CuTaS3 in P21/m was studied in HSE06, where its calculated minimum direct band gap equals 1.11 eV. In experiments on CuTaS3 (Pnma), the optical gap is 1.0 eV (roughly, at an unstated temperature, by diffuse reflectance, on a powder). PbLuCuS3 in Cmcm was studied in HSE06, where its calculated minimum direct band gap equals 2.62 eV. Within HSE06, AuCd3CsTe4 in C222, no. 21 is found to have a calculated minimum direct band gap of 2.29 eV. tetragonal Rb$_{2}$SrSbI in P4/nmm, tetragonal was studied in HSE06, where its calculated minimum direct band gap equals 2.04 eV.